Simulation summary

Calculations on a neutral Ti-on-Ga antisite in Hf3Ti2Ga3 in P63/mcm (32-atom cell) with r2SCAN meta-GGA (remark: doubtful: the average over energy may be far from the value at the Fermi level itself, and can even change the other way) yield a density of states N(E) averaged over approximately E$_F$ ± 0.4 eV of 0.815 states/eV per atom.

Calculations on the (010) surface of monoclinic ordered Hf$_{0.5}$Zr$_{0.5}$O$_2$ in Pc, #7 (15.0 Å slab) with DFT (PBE) yield an electron affinity χ of 3.58 eV.

Calculations on monoclinic ZnCdV$_2$O$_7$ in C2, #5 with DFT (PBEsol) yield a formation energy from the elements of -2.03 eV per atom.

Calculations on the (0001) surface of β-trisilicon tetranitride (4.4 Å slab) with optB88-vdW yield an E$_{vac}$ − E$_{VBM}$ of 5.97 eV.

With BLYP, we obtain for the (001) surface of Ni3Al4 in C2/m (13.6 Å film) (remark: doubtful: it includes the strain energy of another functional's geometry) a specific surface energy of 1.04 J/m².

With DFT (PBE), we obtain for a neutral C vacancy (site 4 of 5) in SnSi4C5 in R3m (30-atom cell) (remark: doubtful) a net spin magnetization integrated over the cell of 0.125 Bohr magnetons and a highest spin moment of any atom of 0.014 Bohr magnetons.

Experiment gives EuCuO2 (R-3m) a = 3.63, c = 17.07 Å (diffraction). Calculations on rhombohedral EuCuO$_2$ in R$\bar{3}$m, #166 with DFT (PBE) yield a lattice parameter a of 3.695 Å, a lattice constant c of 17.11 Å, a calculated density of 6.094 g/cm3, an average distance from each atom to its closest neighbor of 1.949 Å and a shortest nearest-neighbor distance of 1.807 Å.

With DFT (PBEsol), we obtain for the (001) surface of Ruddlesden-Popper dibarium stannate in I4/mmm, #139 (13.3 Å slab) an average distance from each atom to its closest neighbor of 2.257 Å, an extent of the slab's atomic coordinates along the surface normal of 10.75 Å and a shortest nearest-neighbor distance of 2.047 Å.

With DFT (PBE), we obtain for tetragonal KNaAl$_2$Te$_4$ in I422, #97 a calculated band gap of 1.46 eV.

Calculations on cobalt-site manganese in trigonal Co$_2$NiSi$_6$ in P$\bar{3}$m1, #164 (Mn doping level: 12.5%) with DFT (PBEsol) yield a density of states N(E) averaged over approximately E$_F$ ± 0.4 eV of 0.316 states/eV per atom and a degree of spin polarisation around E$_F$ of -1.05 %.

With HSE06 hybrid DFT, we obtain for a neutral selenium-site vacancy in trigonal InGa$_3$SeS$_3$ in P3m1, #156 (32-atom supercell) a calculated largest gap near E$_F$ of 0.794 eV and a calculated energy separation between the highest filled and lowest empty states of 0.794 eV.

In experiments on CdF2 (Fm-3m), the ionisation energy is 11.7 eV (photoemission threshold, UPS). With HSE06@PBE, we obtain for the (110) surface of fluorite CdF2 in Fm-3m (3.9 Å film) an E$_{vac}$ − E$_{VBM}$ of 9.56 eV.

With SevenNet-l3i5 (machine-learned potential), we obtain for SiGe in Pmm2 a mean atomic volume of 21.9 Å³ per atom.

Calculations on nitrogen-site boron (next to 5 Hf and 1 V) in orthorhombic Hf$_3$VN$_4$ in Cmmm, #65 (on 1 of 16 sublattice sites) with DFT (PBEsol) (remark: doubtful) yield a substitution energy of 2.35 eV.

When AlAs (zincblende, F-43m) is measured, the electron affinity is 3.51 eV (298 K). Calculations on the (110) surface of zinc-blende AlAs in F-43m (18.2 Å film) with DFT (PBEsol) yield an electron affinity χ of 4.50 eV.

Calculations on trigonal Sn$_3$SSe$_5$ in P31m, #157 with PET-OMat-S+D3(BJ) (machine-learned potential) yield a C$_{44}$ of 9.49 GPa and a Poisson's ratio (Hill) of 0.286.